Computed values

HSE06 hybrid DFT gives barium zirconium selenide in Pnma a calculated least direct gap of 0.94 eV and a calculated band gap with spin-orbit coupling of 0.87 eV.
HSE06 hybrid DFT predicts that lanthanum diselenide in P2₁/c has a calculated least direct gap of 1.23 eV and a calculated band gap with spin-orbit coupling of 0.66 eV. Experimentally, LaSe2 (P21/c) has a band gap of 1.06 eV (film, optical transmission).
HSE06 hybrid DFT gives lithium iodide in Fm3̄m a calculated least direct gap of 5.38 eV. Measurements on it find a band gap of 5.9 eV.
r2SCAN meta-GGA gives HfTaV₂ReOs in Cm a formation energy of -0.41 eV/atom.
r2SCAN+rVV10 predicts that the lutetium zirconium telluride Lu₁₄ZrTe₁₈ in P1 has a bulk modulus of 57 GPa.
r2SCAN+rVV10 predicts that the (11-1) surface of PbSeO3 in P21/m has a surface energy of 0.39 J/m2.
r2SCAN meta-GGA predicts that the (101̄4) facet of Ti-Nb-Ru compound Ti₃Nb₂Ru₂ in R3̄m has a surface energy of 2.55 J/m2.
r2SCAN meta-GGA predicts that the gallium selenide Ga₇Se₁₀ in R32 has a formation energy of -0.70 eV/atom.
r2SCAN meta-GGA predicts that CuAlSnGeN₄ in I4̄ has a magnetic moment of 0.00 μB/atom.
RPBE predicts that the (10-10) surface of ErScBi2 in P-3m1 (remark: on (10−10), N next to Er and Sc, H to Bi) has an energy of NH3's fragments side by side in RPBE of -0.76 eV.
r2SCAN meta-GGA predicts that MgZr₇C₄Bi₂H₄ in R3̄m has a density of 6.89 g/cm³, a cohesive energy of 5.55 eV/atom and a states at Fermi level of 0.245 per eV per atom.
r2SCAN meta-GGA predicts that Mo13Se25 in R3 has a density of 6.38 g/cm³, an energy above competing phases of 45 meV/atom and a cohesive energy of 4.28 eV/atom.
RPA, on RPBE's structures predicts that the (100) surface of TbP in Fm-3m (sites: 1) has an adsorption energy of H in the RPA of 0.66 eV, an adsorption energy of CO in the RPA of -0.36 eV and an adsorption energy of H less that of CO in the RPA of 1.01 eV.
r2SCAN+rVV10 gives Zr2HTe in P4/nmm a volume of 18.9 Å³/atom.
r2SCAN meta-GGA gives the Yb-Cu compound Yb₆Cu₂₃ in Fm3̄m a shear modulus of 38 GPa and a Young's modulus of 100 GPa.
r2SCAN meta-GGA gives TiRuB3 in R-3m (remark: the magnetic order is undecided) a magnetic moment of 0.00 μB/atom.